zinc-blende ZnS was studied in LDA, where its volume equals 18.7 Å³ per atom. Experiment gives it a volume of 19.78 Å³/atom (diffraction).
Within LAK, KYTi2O6 in Amm2 is found to have a hole mass (harmonic mean over directions) of 1.342 m_e.
La2TiGaO6 in P4/mmm, tetragonal was studied in LDA, where its density equals 7.104 g/cm³, its mean distance to the nearest neighbour equals 2.079 Å, its lattice constant a equals 3.854 Å, its lattice constant c equals 7.731 Å and its mean distance from the Ga site to its 6 nearest neighbours equals 1.923 Å.
Within WC, Ag2Cu3InSn2 in Pm, monoclinic (strained +3% in shear between [001] and [010]) is found to have a density of states within about 0.2 eV of the Fermi level of 0.330 states/eV per atom.
GeTiO4 in Cmmm was studied in SevenNet-0 (machine-learned potential), where its volume equals 10.3 Å³ per atom.
Ag5CoF8 in R-3m, rhombohedral was studied in PBE+U, where its largest spin moment on one atom equals 2.880 μB.
Within LDA, BiTaTe4 in Pmn2_1, orthorhombic (remark: doubtful: it includes the strain energy of another functional's geometry) is found to have a formation energy of -0.14 eV per atom.
Within vdW-DF-cx, SnCl4 in P2/c, monoclinic is found to have an electron effective mass of 0.77 electron masses.
Within GGA-PBEsol, breithauptite (NiSb) in P63/mmc (+1% uniaxial strain along [0001]) is found to have a lowest optical phonon at the zone centre (negative if imaginary) of 135.3 cm⁻¹.
Within GGA-PBEsol, NbW in Cmmm is found to have a density of states within about 0.2 eV of the Fermi level of 0.597 states/eV per atom and an energy relative to the Cmme structure of -14.85 meV/atom.
Within PBEsol0, FeScO3 in R32 (on the lattice of FeGaO3) is found to have a computed smallest direct gap of 4.715 eV and a largest spin moment on one atom of 3.872 μB. When unstrained FeScO3 (R3c) is measured, the ordered moment is 3.71 μB (for Fe, roughly, at 5 K).
Sr2HfPbO6 in P4/mmm (at 6 GPa) was studied in PET-OMAD-S (machine-learned potential), where its volume equals 13.9 Å³ per atom.
Within GGA-PBEsol, NbN in P6_3mc, hexagonal (P = 3 GPa) is found to have a lattice constant a of 3.132 Å, a lattice constant c of 5.949 Å, a density of 7.026 g/cm³, a mean distance to the nearest neighbour of 1.958 Å, a shortest distance from N to its first shell of neighbours of 1.958 Å and a longest distance from N to its first shell of neighbours of 2.074 Å. In experiments on NbN (cubic, Fm-3m) at ambient pressure, the density is 8.47 g/cm³ (298 K).
Within GGA-PBE, Ti2Nb3N5 in R-3m, rhombohedral is found to have a density of states within about 0.2 eV of the Fermi level of 0.456 states/eV per atom, a shear modulus (Hill average) of 149.0 GPa, a Young's modulus (Hill average) of 382.6 GPa, an elastic constant C11 of 477.7 GPa, an elastic constant C12 of 175.8 GPa and an elastic constant C13 of 226.6 GPa.
TlInClBr in P4mm, tetragonal (+2% axial strain in the [001] direction) was studied in PET-OMat-S (machine-learned potential), where its energy relative to the unstrained cell equals 0.531 meV/atom and its uniaxial stress, positive in tension equals 0.267 GPa.
Pb2SSe in R-3m, rhombohedral (P = 2 GPa) was studied in GGA-PBE, where its lattice constant a equals 4.263 Å, its lattice constant c equals 20.88 Å, its density equals 7.965 g/cm³, its mean distance to the nearest neighbour equals 2.995 Å and its mean distance from the Pb site to its 6 nearest neighbours equals 3.015 Å.
Within GGA-PBEsol, LiSi2N3 in Cmc2_1, orthorhombic is found to have an electron effective mass of 0.80 electron masses.
Within GGA-PBE, La3BiO4Cl4 in I4mm, tetragonal is found to have a density of 5.822 g/cm³, a mean distance to the nearest neighbour of 2.618 Å, a lattice constant a of 5.775 Å, a lattice constant c of 14.22 Å and a mean distance from the Bi site to its 4 nearest neighbours of 2.297 Å.
ScAlO3 in R-3c (at 15 GPa) was studied in GGA-PBEsol, where its lattice constant a equals 5.032 Å, its lattice constant c equals 12.05 Å, its density equals 4.522 g/cm³, its mean distance to the nearest neighbour equals 1.872 Å, its shortest distance from Sc to its first shell of neighbours equals 2.002 Å and its longest distance from Sc to its first shell of neighbours equals 2.002 Å. Experimentally, ScAlO3 (perovskite, Pnma) at ambient pressure has a density of 4.28 g/cm³.
CoAu2InBi in P3m1 was studied in GGA-PBE, where its density equals 11.50 g/cm³, its mean distance to the nearest neighbour equals 2.765 Å, its lattice constant a equals 4.432 Å, its lattice constant c equals 6.593 Å and its mean distance from the Bi site to its 11 nearest neighbours equals 3.255 Å.
Within GGA-PBE, a nanosheet of GeF4 is found to have an electron effective mass of 0.75 electron masses.
TaNbP2 in P3m1, trigonal was studied in SevenNet-0 (machine-learned potential) (remark: doubtful: it relaxed to a cell whose proportions differ from the given one's by over 8%), where its lowest optical phonon at the zone centre (negative if imaginary) equals -39.32 cm⁻¹.
Within PBE+D3(BJ), ZrVS2Se2 in Pm, monoclinic (+2% axial strain in the [001] direction) is found to have a magnetic moment of 0.18 μB per atom.
Within HSE06@PBE, MgZnO2 in P-4m2 (+3% shear strain between [100] and [001]) is found to have a computed smallest direct gap of 3.563 eV. Experiment gives MgZnO2 (alloy, P63mc) a band gap of 4.5 eV (film).
K2SeBr6 in Fm-3m, cubic was studied in r²SCAN, where its shear modulus (Hill average) equals 7.75 GPa, its Young's modulus (Hill average) equals 19.86 GPa, its elastic constant C11 equals 22.40 GPa, its elastic constant C12 equals 11.51 GPa and its elastic constant C44 equals 9.82 GPa. As measured, it has a C11 of 23.2 GPa (Brillouin scattering / ultrasonics), a C12 of 13.5 GPa (Brillouin scattering / ultrasonics) and a C44 of 9.3 GPa (Brillouin scattering / ultrasonics).
Within LDA, In4ISe2S in Cm, monoclinic is found to have a computed band gap of 0.00 eV.
Within SevenNet-0 (machine-learned potential), NbWO5 in Amm2, orthorhombic (+1.2% (001) biaxial strain) is found to have a volume of 14.5 Å³ per atom.
Pb3Zr2SnO9 in Amm2, orthorhombic was studied in SevenNet-l3i5 (machine-learned potential), where its volume equals 14.9 Å³ per atom.
Within PBE+U, a nanosheet of MgZnAsCl (both in-plane lattice constants changed by +1%) is found to have an energy relative to the unstrained cell of 1.723 meV/atom and a mean in-plane stress, positive in tension of 0.855 N/m.
Within r²SCAN, Hf3ZrN4 in C2/m (-1.5% uniaxial strain along [010]) is found to have a longest distance from N to its first shell of neighbours of 2.325 Å and a mean transverse strain of 0.430 %.
Within EAM (force field), Fe13Co3 in P4/mmm, tetragonal (-3% (001) biaxial strain) is found to have a volume of 11.4 Å³ per atom.
Within PBE0, SnGeHf2O8 in Cmm2, orthorhombic (P = 2 GPa) is found to have a computed smallest direct gap of 4.834 eV.